Simulation summary

Q: What does DFT-PBEsol give for Ti3AsO2 (space group P-3m1) (on the lattice of Ti3PO2)?
A: The average DOS within approximately ±0.2 eV of the Fermi level is 0.757 states/eV per atom.

Task: estimate the DFT-PBEsol result for Sr<sub>3</sub>In<sub>3</sub>Ge<sub>2</sub>NbO<sub>14</sub> (space group P321).
Answer: formation energy -2.27 eV/atom

Task: estimate the hybrid DFT (HSE06) result for CaAg<sub>2</sub>GeS<sub>4</sub> (space group I-42m) (-1.5% uniaxial strain along [001]).
Answer: calculated minimum vertical band gap 1.774 eV, E(ε) − E(0) 0.873 meV atom⁻¹ and uniaxial tensile stress (negative in compression) -0.820 GPa

Q: What does PET-OMat-S (machine-learned potential) give for Ba<sub>2</sub>Pd<sub>3</sub>Bi<sub>3</sub> intermetallic (space group Immm)?
A: The volume is 29.4 Å³/atom.

Task: estimate the r2SCAN+rVV10 result for the vanadium tin tantalum oxide VSn<sub>2</sub>TaO<sub>8</sub> (space group Immm).
Answer: maximum site-projected spin moment 1.624 μB

Q: What does hybrid DFT (HSE06) give for ordered Sn<sub>0.5</sub>Si<sub>1.5</sub>GeC (space group P-4m2)?
A: The average DOS within approximately ±0.2 eV of the Fermi level is 0.146 states/eV per atom.

Task: estimate the EV93 result for Cs2LiRhF6 (space group P-3m1).
Answer: average electronic part of the relative permittivity 2.435, directionally averaged long-wavelength refractive index 1.560 and n<sub>e</sub> − n<sub>o</sub> 0.023

Task: estimate the hybrid DFT (HSE06) result for the lead oxide Pb<sub>3</sub>O<sub>4</sub> (space group Pbam).
Answer: calculated VBM–CBM gap 1.87 eV
In experiments on Pb3O4 (red lead, P42/mbc), the band gap is 2.14 eV.

Task: estimate the DFT-PBEsol result for In<sub>3</sub>Al<sub>3</sub>P<sub>2</sub>As<sub>4</sub> (space group P3m1).
Answer: hole effective mass (harmonic mean over directions) 0.143 m_0

Task: estimate the hybrid DFT (HSE06) result for TaSi4C5 (space group P3m1) (remark: doubtful: it includes the strain energy of another functional's geometry).
Answer: formation energy -0.13 eV/atom

Q: What does rev-vdW-DF2 give for the vanadium platinum sulfide VPt<sub>2</sub>S<sub>6</sub> (space group P-3m1) (at 8 GPa)?
A: The lattice parameter a is 3.456 Å, the c-axis length is 14.01 Å, the ρ<sub>calc</sub> is 7.258 g cm⁻³, the mean distance to the closest neighbouring atom is 2.368 Å, the shortest center-to-vertex distance in the Pt coordination polyhedron is 2.357 Å and the distance from platinum to the furthest atom in its first coordination sphere is 2.365 Å.

Task: estimate the hybrid DFT (HSE06) result for the lanthanum cadmium oxide La<sub>2</sub>CdO<sub>4</sub> (space group Cmce).
Answer: median photon energy of the optical transitions 9.049 eV

Task: estimate the PBEsol+DMFT result for Sr3TiFe2O9 (space group P4/mmm).
Answer: highest long-lived on-site d-electron moment in the paramagnetic (PM) phase 3.742 μB and maximum instantaneous local moment of a d shell 3.904 μB

Q: What does LDA (VWN) give for ordered Mn<sub>2</sub>FeAl<sub>0.5</sub>Ga<sub>0.5</sub> (space group Pmmm)?
A: The magnetic moment is 1.32 μ_B/atom.

Q: What does r2SCAN+D3(BJ) give for C<sub>4</sub>O<sub>2</sub>Te<sub>4</sub> (space group P2<sub>1</sub>/c)?
A: The volume is 22.7 Å³/atom.

Task: estimate the DFT-PBEsol result for the nickel oxide Ni<sub>2</sub>O<sub>3</sub> (space group Cmcm).
Answer: calculated VBM–CBM gap 0.00 eV

Task: estimate the MACE-MPA-0 (machine-learned potential) result for ordered Ga<sub>0.25</sub>Al<sub>0.75</sub>P<sub>0.75</sub>Sb<sub>0.25</sub> (space group R3m).
Answer: G<sub>H</sub> 40.25 GPa, polycrystalline Young's modulus (Hill) 103.7 GPa, c<sub>11</sub> 142.0 GPa, c<sub>12</sub> 54.03 GPa, c<sub>13</sub> 47.52 GPa and c<sub>33</sub> 154.5 GPa

Q: What does MACE-MPA-0 (machine-learned potential) give for Ce2AgAuSn2 (space group P3m1)?
A: The G<sub>H</sub> is 38.34 GPa, the polycrystalline Young's modulus (Hill) is 96.33 GPa, the c<sub>11</sub> is 134.4 GPa, the c<sub>12</sub> is 58.11 GPa, the c<sub>13</sub> is 44.64 GPa and the c<sub>33</sub> is 69.50 GPa.

Q: What does DFT (r2SCAN) give for alpha-Nb<sub>2</sub>C (space group Pnma)?
A: The average DOS within approximately ±0.4 eV of the Fermi level is 0.365 states/eV per atom.

Q: What does N12 give for VCuCd2 (space group P4/mmm) (on the lattice of VCuGa2) (remark: doubtful: a control may not isolate what it is meant to, or may not be quite as described)?
A: The G<sub>H</sub> is 73.35 GPa, the polycrystalline Young's modulus (Hill) is 201.8 GPa, the c<sub>11</sub> is 327.2 GPa, the c<sub>12</sub> is 227.4 GPa, the c<sub>13</sub> is 258.2 GPa and the c<sub>33</sub> is 293.8 GPa.

Task: estimate the r2SCAN+rVV10 result for C18H12N4 (space group P-1) (+3% biaxial strain in the (001) plane, other dimensions held) (remark: doubtful).
Answer: hole effective mass (harmonic mean over directions) 1.216 m_0

Q: What does DFT (LDA) give for ScGeTe4 (space group Cmc21) (remark: doubtful: it includes the strain energy of another functional's geometry)?
A: The formation energy is -0.49 eV/atom.

Q: What does DFT (r2SCAN) give for the lead copper oxide PbCuO<sub>2</sub> (space group Cmmm) (on the lattice of CaCuO2)?
A: The average DOS within approximately ±0.2 eV of the Fermi level is 0.294 states/eV per atom.

Q: What does DFT-PBEsol give for the tantalum hafnium chromium nitride Ta<sub>2</sub>Hf<sub>3</sub>CrN<sub>6</sub> (space group C2/m)?
A: The average DOS within approximately ±0.4 eV of the Fermi level is 0.393 states/eV per atom.

Task: estimate the DFT (r2SCAN) result for Ag<sub>2</sub>NiAu intermetallic (space group P4/mmm) (at 6 GPa).
Answer: lattice parameter a 2.798 Å, c-axis length 7.638 Å, ρ<sub>calc</sub> 13.09 g cm⁻³, mean distance to the closest neighbouring atom 2.665 Å, shortest center-to-vertex distance in the Ag coordination polyhedron 2.621 Å and distance from silver to the furthest atom in its first coordination sphere 2.885 Å

Task: estimate the HSE06+D3 result for the mercury iodide HgI (space group I4/mmm).
Answer: volume 37.2 Å³/atom
When it is measured, the volume is 34.92 Å³/atom (150 K, diffraction).

Q: What does revTPSS give for Sc<sub>3</sub>Ag<sub>2</sub>In intermetallic (space group P4/mmm)?
A: The average DOS within approximately ±0.2 eV of the Fermi level is 0.851 states/eV per atom.

Q: What does r2SCANh give for HfZr3Se12 (space group Cm) (-1.5% uniaxial strain along [010])?
A: The calculated minimum vertical band gap is 1.334 eV.

Task: estimate the DFT-PBEsol result for PrFeSiGe (space group Amm2).
Answer: lattice parameter a 4.036 Å, unit cell dimension b 4.033 Å, c-axis length 16.77 Å, ρ<sub>calc</sub> 7.238 g cm⁻³, mean distance to the closest neighbouring atom 2.498 Å and shortest center-to-vertex distance in the Fe coordination polyhedron 2.254 Å

Q: What does TASK give for Sn4Hg4Te3Se5 (space group Cmm2)?
A: The calculated VBM–CBM gap is 0.00 eV.

Task: estimate the r2SCAN+SOC result for Nb<sub>6</sub>Cr<sub>5</sub>Ni intermetallic (space group Immm).
Answer: average DOS within approximately ±0.4 eV of the Fermi level 0.905 states/eV per atom

Task: estimate the DFT-PBEsol result for Zr<sub>2</sub>Pt<sub>3</sub> intermetallic (space group I4/mmm).
Answer: volume 17.6 Å³/atom